DFT results

- anti-NiAs-type niobium mononitride: PET-OMat-S (machine-learned potential) average volume per atom 10.9 Å³/atom [experimental value: volume = 10.55 Å³/atom (diffraction)]
- In1 W3 (Fm-3m): PW91 density of electronic states g(E) within roughly 0.4 eV on either side of the Fermi level 0.828 states/eV per atom
- CsCl-type ruthenium aluminide, (001) in-plane biaxial strain of +0.8%: SevenNet-0 (machine-learned potential) min. optical phonon freq. at Γ (imag. as negative) 178.9 cm⁻¹
- zinc-blende aluminium phosphide (F-43m), -2% uniaxial deformation along [001]: DFT (PBEsol) (remark: without LO-TO splitting) maximum zone-center phonon frequency (no LO-TO splitting) 438 cm⁻¹ [experimental value: unstrained AlP (zincblende, F-43m): zone-centre TO phonon = 54.62 meV (300 K)]